Simulation summary

HgBe3S2Se2(11-20) slab in R3m, film 9.1 angstroms in thickness
functional: PBE
remark: doubtful: it includes the strain energy of another functional's geometry
surface energy: 0.12 J/m²

B-Ta2O5 in C2/c, (001) surface, 8.0 Å film
functional: optB86b-vdW
ionization energy: 8.48 eV

HfSiC2(11-20) slab in R3m, film 9.9 angstroms in thickness
functional: RPBE
ionization energy: 3.59 eV

Al2GaLi3O6 in C2/m, neutral Li antisite on the Al site (Li_Al), simulation box of 36 atoms
functional: r2SCAN
net spin moment of the cell: 2 μB
largest spin moment on one atom: 0.263 μB

ZrNbC2 in R-3m, (11-20) surface, 6.4 Å film
functional: PBE
work function: 3.60 eV

Mo3WTe5Se3 in Pm
functional: r²SCAN+rVV10
mean distance from Te to its 3 nearest neighbours: 2.718 Å

Ge6Si in C2/m, neutral Ge vacancy (V_Ge) (site 6 of 6), supercell of 56 atoms, under silicon-rich conditions
functional: LAK
remark: doubtful: it includes the strain energy of another functional's geometry
formation energy: 2.90 eV

Mg2PCl in P-6m2, (11-20) surface, 9.0 Å film
functional: LDA
remark: doubtful: it includes the strain energy of another functional's geometry
surface energy: 0.23 J/m²

Cs2SnBrI5 in I4mm, neutral Cs vacancy, 36-atom cell
functional: r2SCAN
calculated widest gap near the Fermi level: 0.613 eV
calculated gap between filled and empty levels: 0.000 eV
measured: Cs2SnBrI5 (alloy, Fm-3m): band gap 1.38 eV (film, optical absorption edge)

AgAu3Pd2(010) slab in C2/m, film 12.8 angstroms in thickness
functional: r²SCAN+rVV10
remark: doubtful: it includes the strain energy of another functional's geometry
surface energy: 1.70 J/m²

molybdomenite (PbSeO3), isolated sheet, layer count 1
functional: rev-vdW-DF2
formation energy: -1.00 eV per atom

InPd3, (100)-oriented film, thickness ≈ 8 Å, indexed as {110} in the underlying tetragonal cell, Tl substituted for the outermost In
functional: PBEsol
mean distance to the nearest neighbour: 2.732 Å
height between the outermost atoms: 6.440 Å
distance from a replaced site to the nearest atom of the rest of the film: 2.778 Å

TiGaSb in Fdd2, (100) surface, 5.3 Å film
functional: rev-vdW-DF2
remark: doubtful: it includes the strain energy of another functional's geometry
surface energy: 0.79 J/m²

PtFeCo3Ni3 in C2/m
functional: PBEsol
density of states within about 0.4 eV of the Fermi level: 1.089 states/eV per atom
spin polarisation near the Fermi level: -58.41 %
largest spin moment on one atom: 2.812 μB
energy of mixing from PtFeNi6 and PtFeCo6 in the Fm-3m structure: -0.860 meV/atom

WCu2P2Cl2 in Fmm2, isolated sheet, 3 layers thick
functional: PBE+D3(BJ)
cleavage energy: 0.46 J/m²

IrPtGeSi in P21/m, (010) surface, 3.7 Å film
functional: PBE
mean distance to the nearest neighbour: 2.378 Å
distance between the film's outermost nuclei: 3.040 Å
shortest distance between two atoms: 2.335 Å